DFT results

formula  space group  system  method  remark  result  expt.
perovskite KZnF3  Pm-3m  neutral Zn vacancy, 35-atom cell  DFT (PBEsol)  doubtful  total spin magnetic moment of the cell 0.445 μ_B; maximum local spin moment 0.023 μ_B  -
AlN  Fm-3m  -  PET-OMat-S (machine-learned potential)  -  mean atomic volume 8 Å³/atom  AlN (P63mc): volume = 10.43 Å³/atom (diffraction)
LiAg2In2  R-3m  -  DFT (PBE)  -  mean atomic volume 20 Å³/atom  -
alpha-CaAlF5  C2/c  Pb substituting for Al, 1 in 4  MACE-MPA-0 (machine-learned potential)  -  energy of substitution 6.8 eV  -
InTe (indium telluride)  R3m  nanosheet, number of layers: 3  PBE+D3(BJ)  -  harmonic mean of the directional hole effective masses 0.881 m0  -
zinc-blende Si0.5Ge0.5  F-43m  (110)-oriented surface, 7.9 Å thick hydrogen-passivated film  HSE06@PBE  -  ionisation energy 4.9 eV  -
Hf-Ru-Ni compound Hf2RuNi  P4/mmm  (110)-oriented surface, film 9.1 angstroms in thickness  DFT (PBEsol)  doubtful: it includes the strain energy of another functional's geometry  surface energy σ 2.2 J m⁻²  -
TaNb2CN2  Immm  neutral C vacancy, 30-atom simulation cell, with respect to the elemental phases  optB88-vdW  doubtful: it includes the strain energy of another functional's geometry  formation energy E_f 0.4 eV  -